Computed values

Formula; Symmetry; Case; Theory; Remark; Result; experimental value
TiTaCo2Si2; Amm2; -3.6% biaxial strain in the (010) plane; r²SCAN; -; "unit cell dimension a 3.689 Å; unit-cell parameter b 3.407 Å; unit-cell parameter c 12.21 Å; mass density 8.718 g cm⁻³; nearest-neighbor distance averaged over all atoms 2.489 Å; distance from cobalt to the closest atom in its first coordination shell 2.458 Å"; -
tetragonal manganese distannide (MnSn₂); I4/mcm, no. 140; -; r²SCAN; -; unit cell dimension a 6.765 Å; a = 6.65, c = 5.43 Å (CuAl2 type (C16))
Rb2Ga2SiGe; P-6m2; +1% biaxial strain in the (0001) plane; HSE; -; "unit cell dimension a 4.264 Å; unit-cell parameter c 11.61 Å; mass density 3.733 g cm⁻³; nearest-neighbor distance averaged over all atoms 2.908 Å; distance from germanium to the closest atom in its first coordination shell 2.462 Å; longest Ge bond length in the first coordination shell 2.462 Å"; -
tetragonal VRu₂Zn; P4/mmm, no. 123; -; r²SCAN; -; "unit cell dimension a 2.988 Å; unit-cell parameter c 5.956 Å; mass density 9.941 g cm⁻³; nearest-neighbor distance averaged over all atoms 2.572 Å; distance from ruthenium to the closest atom in its first coordination shell 2.559 Å; longest Ru bond length in the first coordination shell 3.070 Å"; -
HfFeIrIn; F-43m; -; r²SCAN; -; "unit cell dimension a 6.343 Å; mass density 14.09 g cm⁻³; nearest-neighbor distance averaged over all atoms 2.746 Å"; -
monoclinic sodium ozonide (NaO₃); P2₁, no. 4; at 5 gigapascals; r²SCAN; doubtful: the cell's symmetry or starting geometry may have kept it from a lower structure; "unit cell dimension a 4.112 Å; unit-cell parameter b 3.710 Å; mass density 2.639 g cm⁻³; dilatation ΔV/V -13.97 %"; -
tetragonal ordered Ta₄Al₀.₅Ga₀.₅Ge; P422, no. 89; -; r²SCAN; -; "unit cell dimension a 6.271 Å; unit-cell parameter c 5.122 Å; mass density 13.93 g cm⁻³; nearest-neighbor distance averaged over all atoms 2.638 Å; distance from tantalum to the closest atom in its first coordination shell 2.676 Å; longest Ta bond length in the first coordination shell 3.351 Å"; -
orthorhombic La₂AuAg₃; Pmm2, no. 25; at 3 gigapascals; r²SCAN; -; "unit cell dimension a 3.578 Å; unit-cell parameter b 4.759 Å; unit-cell parameter c 8.253 Å; mass density 9.432 g cm⁻³; nearest-neighbor distance averaged over all atoms 2.905 Å; distance from lanthanum to the closest atom in its first coordination shell 3.230 Å"; -
tetragonal ordered Hf₁.₅Ti₀.₅Pd; P4mm, no. 99; (001) in-plane biaxial strain of -0.8%; r²SCAN; -; "unit cell dimension a 3.197 Å; unit-cell parameter c 10.80 Å; mass density 11.97 g cm⁻³; nearest-neighbor distance averaged over all atoms 2.829 Å; distance from hafnium to the closest atom in its first coordination shell 2.860 Å; longest Hf bond length in the first coordination shell 3.547 Å"; -
indium vanadate-III; -; (100) in-plane biaxial strain of +1.5%; r²SCAN; -; "unit cell dimension a 5.687 Å; unit-cell parameter b 8.651 Å; unit-cell parameter c 6.744 Å; mass density 4.599 g cm⁻³; nearest-neighbor distance averaged over all atoms 1.778 Å; distance from oxygen to the closest atom in its first coordination shell 1.660 Å"; "InVO4 (Cmcm): a = 5.733, b = 8.501, c = 6.559 Å (powder XRD, on the paper's own axes); unstrained InVO4 (phase not stated): density 4.61 g/cm³ (crystalline phase)"
orthorhombic silicon carbide (SiC); Imm2, no. 44; -; GGA-PBEsol; -; "unit cell dimension a 3.085 Å; unit-cell parameter b 9.347 Å; unit-cell parameter c 4.501 Å; mass density 3.078 g cm⁻³; nearest-neighbor distance averaged over all atoms 1.753 Å; distance from silicon to the closest atom in its first coordination shell 1.901 Å"; SiC (phase not stated): density 3.211 g/cm³ (black abrasive grain, 98.7% SiC)
monoclinic ordered GeS₀.₂₅Se₀.₂₅Te₀.₅; Pm, no. 6; -; r²SCAN+rVV10; -; "unit cell dimension a 4.624 Å; unit-cell parameter b 3.924 Å; unit-cell parameter c 11.23 Å; mass density 5.351 g cm⁻³; nearest-neighbor distance averaged over all atoms 2.548 Å; conventional unit-cell parameter β 90.51 deg"; -